According to DFT-PBEsol, a SnNb2Ti(110) slab (F-43m) (9.3 Å thick layer) has a work function φ of 4.34 eV.
At the SG4 level, the (110) surface of TaO2 (tantalum dioxide) (I4_1/a) (6.8 Å thick layer) shows a theoretical E_gap of 0.48 eV. When TaO2 (P42/mnm) is measured, the band gap is 0.3 eV (film, spectroscopic ellipsometry).
According to DFT-HSE06, the (110) surface of La3Pt2NiZnSn2 (Amm2) (7.8 Å film) (remark: doubtful: it includes the strain energy of another functional's geometry) has an E_surf of 1.17 J/m2.
According to SevenNet-0 (machine-learned potential), Au(Ag) in Ag2K3F7 (Ccce) (site fraction 1/4) has a substitution energy E_sub of 0.61 eV.
According to DFT (LDA), PtNi5Se8 (I-4m2) has a near-Fermi-level density of states (DOS, window half-width ≈ 0.4 eV) of 0.608 states/eV per atom.
At the DFT-HSE06 level, a Ga5AgCa6(100) slab (Cmmm) (7.7 Å thick layer) (remark: doubtful: it includes the strain energy of another functional's geometry) shows an E_surf of 0.75 J/m2.
At the r²SCAN+rVV10 level, Ge4Sb2Te7 (GST-427) (R-3m) shows a lattice parameter a of 4.230 Å and a lattice constant c of 72.49 Å. Measurements on it find a = 4.207, c = 72.79 Å (trigonal).
At the SCAN+rVV10 level, an AlTaTi(10-10) slab (P6_3/mmc) (7.9 Å thick layer) shows a near-Fermi-level density of states (DOS, window half-width ≈ 0.2 eV) of 0.849 states/eV per atom.
According to r²SCAN+D3(BJ), InSb3STe5 (Cm) (remark: doubtful) has a harmonic mean of the directional hole effective masses of 0.257 m0.
At the DFT-r2SCAN level, Pb4MgS4Se (C2/m) shows a lattice parameter a of 13.80 Å, a lattice constant b of 4.141 Å and a lattice constant c of 10.33 Å.
At the GAM level, neutral V(Sc) (next to 12 Al, 1 Hf and 3 Sc) in Al8HfSc3 (Cm) (vs. pure elements, 36 atoms/cell) (remark: doubtful: it includes the strain energy of another functional's geometry) shows a formation energy E_f of 4.80 eV.
At the DFT-r2SCAN level, a NiIrSrSb2(100) slab (P4/nmm) (13.6 Å thick layer) shows an average nearest-neighbor distance ⟨dNN⟩ of 2.667 Å, a film thickness measured between the outermost atomic centers of 12.11 Å and a closest atom–atom distance of 2.444 Å.
At the DFT-r2SCAN level, neutral Te(Sn) (next to 1 Se and 5 Te) in Sn2Ge5Se3Te4 (P1) (28-atom simulation cell) shows an average nearest-neighbor outward relaxation at the defect site of 0.126 Å and a maximum displacement of a host atom from its unrelaxed position of 0.958 Å.
At the HSE12 level, a CsCNSe(010) slab (Pnma) (15.9 Å thick layer) shows an electron affinity (EA) of 0.92 eV.
At the PET-MAD-S 1.6 (machine-learned potential) level, Ag(Sn) in L12 SnNi3 (site fraction 1/8) shows a substitution energy E_sub of 1.81 eV.
At the DFT-r2SCAN level, a ZnHfMg(100) slab (P4/nmm) (6.4 Å thick layer) shows an average nearest-neighbor distance ⟨dNN⟩ of 2.785 Å, a film thickness measured between the outermost atomic centers of 5.042 Å and a closest atom–atom distance of 2.692 Å.
At the PET-OMat-S (machine-learned potential) level, neutral V(Ti) (site 1 of 2) in Ti4SiC2As (P-6m2) (vs. pure elements, 32 atoms/cell) shows a formation energy E_f of 4.24 eV.
At the DFT-HSE06 level, As(Te) in HgRbCsTe (F-43m) (site fraction 1/8) (remark: doubtful: differences from other cells or methods may come from unequal k-meshes, smearings or other settings) shows a largest local magnetic moment (spin contribution) of 0.337 μB.
At the PBEsol+D3(BJ) level, a Ga3PAs2(010) slab (Cc) (5.9 Å thick layer) shows an ionization energy of 5.15 eV.
According to DFT-HSE06, Y8Sb3Te4 (C2/m) has a near-Fermi-level density of states (DOS, window half-width ≈ 0.4 eV) of 0.401 states/eV per atom.
According to SG4, an AlGa2AgLa(100) slab (I-4m2) (4.3 Å thick layer) has an E_surf of 1.35 J/m2.
At the DFT (LDA) level, a neutral Mg-on-In antisite in Mg2In3GaO8 (R-3m) (56-atom cell, from the pure elements) (remark: doubtful: it includes the strain energy of another functional's geometry) shows a formation energy E_f of -0.15 eV.
According to DFT-r2SCAN, a SrB2C2(100) slab (P4/mbm) (10.8 Å thick layer) has an average nearest-neighbor distance ⟨dNN⟩ of 1.742 Å, a film thickness measured between the outermost atomic centers of 9.735 Å and a closest atom–atom distance of 1.426 Å.
According to DFT-PBEsol, N(O) (next to 2 Al, 1 Mg and 1 Zn) in Al4ZnMgO8 (R3m) (site fraction 1/16) has a net spin magnetisation per cell of 1 μB and a largest local magnetic moment (spin contribution) of 0.428 μB.